How well do first-principles methods describe MnBi (P63/mmc)?

Density. Calculations give 9.46 g/cm³ with PBE and 10.07 g/cm³ with PBEsol. In the lab it is 8.8 g/cm³ (hexagonal) and 9040 kg/m³, or 9.04 g/cm³ (NiAs type).

Band gap. Calculations give 0.00 eV with WC, 0.00 eV with rVV10, 0.00 eV with rev-vdW-DF2, 0.00 eV with AM05, 0.00 eV with LDA, 0.00 eV with PBEsol, 0.00 eV with LAK, 0.00 eV with LDA (VWN), 0.00 eV with r²SCAN, 0.00 eV with PBE, 0.00 eV with LDA+SOC and 0.00 eV with MS2. In the lab it is 0 eV (low-temperature phase, NiAs type, metallic, no gap).

Net moment. Calculations give 1.748 μB/atom with WC, 1.833 μB/atom with r²SCAN, 1.615 μB/atom with LDA, 1.782 μB/atom with MS2, 1.717 μB/atom with rev-vdW-DF2, 1.73 μB/atom with PBE, 1.906 μB/atom with LAK, 1.661 μB/atom with LDA (VWN), 1.744 μB/atom with revTPSS, 1.722 μB/atom with rVV10, 1.699 μB/atom with PBEsol, 1.659 μB/atom with LDA+SOC and 1.695 μB/atom with AM05. In the lab it is 1.98 μB (saturation moment per atom, 0 K), 2.05 μB/atom (at 5 K, by magnetometry, on a single crystal), 1.92 μB (saturation moment per atom, NiAs type, low-temperature phase) and 1.9 μB (saturation moment per atom, low-temperature phase (LTP), low temperature, approximate, magnetometer).

Lattice constant a. Calculations give 4.138 Å with LDA, 4.222 Å with PBEsol and 4.305 Å with PBE. In the lab it is 4.31 Å (NiAs type) and 4.3 Å (NiAs type).